DFT results

Formula	Space group	System	Method	Remark	Result	experiment
Ga4Ti5	#193	neutral titanium vacancy (V_Ti) (14-fold site), 36-site supercell, μ_Ga at the Ga-rich limit	r²SCAN	-	formation enthalpy 1.69 eV	-
NbSiAs	#129	(100) surface plane, 13.9-Å-thick slab	GGA-PBEsol	-	calculated band gap 0.00 eV	bulk NbSiAs (P4/nmm): band gap = 0 eV (a metal, no gap)
tetragonal WSi2	I4/mmm	(001) surface, 15.6 Å film	AM05	-	E_vac − EF 4.42 eV	WSi2 (I4/mmm): work function = 4.62 eV
AgI-IV	-	two-dimensional (2D) nanosheet, 3-layer-thick film	PBE+D3(BJ)	-	EA 3.98 eV	-
Al6WTi	#12	neutral aluminum vacancy (V_Al) (next to 8 Al, 3 Ti and 1 W), calculated in a cell of 24 atoms	AM05	-	mean density of states in a window of roughly ±0.4 eV centred on EF 0.405 states/eV per atom	-
Mo3TiC4	#187	-	MACE-MPA-0 (machine-learned potential)	-	K0 372 GPa	-
Cd2STe	#156	(11-20) surface plane, 8.7-Å-thick slab	HSE	-	calculated Eg^dir 2.428 eV	-
ZrHf3Sn2Ba2O12	#8	-	MACE-MPA-0+D3(BJ) (machine-learned potential)	-	speed of sound (shear waves, polycrystal) 2.823 km s⁻¹; Debye temperature (elastic) 384.2 K	-
α-NiS	#194	-	LDA	-	mean atomic volume 12.5 Å3/atom	volume = 13.60 Å³/atom (diffraction)
SnGe2	#156	-	optB86b-vdW	-	mean density of states in a window of roughly ±0.4 eV centred on EF 0.103 states/eV per atom	-
MgZn2As2P4	P-42m	neutral As-on-Mg antisite, 36-atom cell	r2SCAN+D4	-	mean density of states in a window of roughly ±0.4 eV centred on EF 0.274 states/eV per atom	-
BeGeAs2	#160	-	PET-MAD-S 1.6 (machine-learned potential)	-	K0 68 GPa	-
NbVN2	#36	(110) surface plane, 3.9-Å-thick slab	GGA-PBE	doubtful: it includes the strain energy of another functional's geometry	surface energy γ 2.54 J m-2	-
Ga2Cu	-	(110) film, about 10 Å thick, with In for the outermost Ga	GGA-PBEsol	-	average nearest-neighbor distance ⟨dNN⟩ 2.492 Å; thickness excluding van der Waals radii 8.835 Å; dNN between a substituted site and the rest of the film 2.568 Å	-
Nb5Sb4	I4/m	neutral H interstitial, 27-atom cell, from the pure elements	SevenNet-0 (machine-learned potential)	-	formation enthalpy -0.39 eV	-
TiGeO4	#65	(100) surface plane, 9.6-Å-thick slab	PW91	doubtful: it includes the strain energy of another functional's geometry	surface energy γ 0.62 J m-2	-
CuAu-ordered Ga2AsP	-	-	GFN1-xTB (tight binding)	-	mean atomic volume 23.2 Å3/atom	-
Sn2ZnCdCu4S8	#111	tin-site vanadium (site 2 of 2), 1/4 substitution	GGA-PBEsol	-	net magnetic moment of the simulation cell (spin only) 1 μB; maximum local spin moment 1.047 μB	-
PbO	#129	two-dimensional (2D) nanosheet, 2-layer-thick film	r2SCAN+rVV10	-	valence band maximum below the vacuum level 4.54 eV	-
ZrBrCl	#129	(100) surface plane, 11.6-Å-thick slab	GGA-PBE	-	surface energy γ -0.29 J m-2	-
MoTa3	#225	-	GGA-PBE	-	speed of sound (shear waves, polycrystal) 2.059 km s⁻¹; Debye temperature (elastic) 265.7 K	-
BiSbSe2Te	-	selenium-site chlorine (Cl_Se) (next to 1 Bi and 2 Sb) in a sheet, 1/8 substitution	PBE+D3	doubtful	E_vac − EF 4.57 eV	-
WMoS3Se	Cm	Sb substituting for S (site 5 of 6), 16.7% Sb	PBE+D3(BJ)	-	calculated maximum gap around the Fermi energy 0.209 eV; calculated gap between the highest occupied and lowest unoccupied levels 0.000 eV	-
BiTeI	#186	two-dimensional (2D) nanosheet, 2-layer-thick film	r2SCAN+D3(BJ)	-	direction-averaged hole mass mh (harmonic mean) 0.907 m₀	-
ZnMgO2	#166	-	LDA	-	calculated maximum gap around the Fermi energy 2.842 eV; calculated gap between the highest occupied and lowest unoccupied levels 2.842 eV	Mg0.5Zn0.5O (alloy): band gap = 4.5 eV (film, metastable solid solution)
Si2CN4	#41	(100) surface plane, 5.5-Å-thick slab	MACE-MPA-0 (machine-learned potential)	-	surface energy γ 1.21 J m-2	-
Al3P2As	Imm2	-	PBE0@PBE	-	calculated Eg^dir 2.915 eV	-
Ga3AsSb2	#44	(010) surface plane, 12.9-Å-thick slab	PBE+D3(BJ)	doubtful: it includes the strain energy of another functional's geometry	surface energy γ 0.67 J m-2	-
ZnCd3S4	#156	neutral cadmium vacancy (V_Cd) (site 2 of 3), -2.4% biaxial strain in the (0001) plane of the ordered structure, 32-atom supercell, referenced to the pure elements	PET-OMat-S+D3(BJ) (machine-learned potential)	-	formation enthalpy 3.01 eV	-
Na4K4O2ICl3	#38	-	r²SCAN	-	enthalpy of formation -1.62 eV per atom	-
WTaN2	#156	(11-20) surface plane, 6.1-Å-thick slab	GGA-PBEsol	-	EA 3.93 eV	-
vaesite (NiS2)	-	(001) surface plane, 8.3-Å-thick slab	r²SCAN	-	E_vac − EF 4.90 eV	-